First-principles data

At the r2SCAN+U level, CaCrF5 (C2/c, #15) shows a mean atomic volume of 14.1 Å^3/atom. Measurements on it find a volume of 14.11 Å³/atom (diffraction).
At the r2SCAN+rVV10 level, C11H16Ag4I4N4 (P2/c) shows a mean atomic volume of 13.5 Å^3/atom.
At the DFT-r2SCAN level, CaRuO4 (Pbcn) shows a mean atomic volume of 13.2 Å^3/atom.
At the r2SCAN+rVV10 level, a random alloy of GeSe0.378Te0.622 (R3m, #160) shows a mean atomic volume of 25.8 Å^3/atom.
At the r2SCAN+rVV10 level, SrSn2P2 (P-3m1, #164) shows a mean atomic volume of 27.2 Å^3/atom.
At the DFT-r2SCAN level, BaIn2O4 (P21/c, #14) shows a mean atomic volume of 14.8 Å^3/atom. Experiment gives BaIn2O4 (P21/c) a volume of 14.68 Å³/atom (diffraction).
According to DFT-r2SCAN, a random alloy of Cu0.254Ir0.746 (Fm-3m, #225) has a mean atomic volume of 13.7 Å^3/atom.
At the DFT-r2SCAN level, a random alloy of ZrFe0.75Co0.25Si (Pnma) shows a mean atomic volume of 15.3 Å^3/atom.
At the DFT-r2SCAN level, a random alloy of Cr0.25Hf0.75N (Fm-3m, #225) shows a mean atomic volume of 11.1 Å^3/atom.
According to r2SCAN+U, a random alloy of Gd0.25Ca0.75TiO3 (Pnma) has a mean atomic volume of 11.3 Å^3/atom.
At the r2SCAN+U level, a random alloy of NiMo0.5W0.5O4 (P2/c, #13) shows a mean atomic volume of 10.7 Å^3/atom.
At the r2SCAN+U level, a random alloy of LuV0.75Ni0.25O3 (Pnma) shows a mean atomic volume of 10.8 Å^3/atom.
According to DFT-r2SCAN, MgCuP (Pnma) has a mean atomic volume of 14.7 Å^3/atom.
At the DFT-r2SCAN level, a random alloy of Y3.833Sc2.167WO12 (R-3) shows a mean atomic volume of 12.8 Å^3/atom.
According to r2SCAN+rVV10, GeSb2Te4 (R3m) has a mean atomic volume of 31.1 Å^3/atom.
At the r2SCAN+rVV10 level, Ba6Pd2Ga (Fmmm, #69) shows a mean atomic volume of 40.1 Å^3/atom.